DFT results

Compound	System	experiment	Method	Calculated Eg [eV]
cubic diamond (carbon)	-2% biaxial strain in the (001) plane	unstrained C (diamond, Fd-3m): band gap 5.5 eV	GW (G₀W₀@PBE)	5.3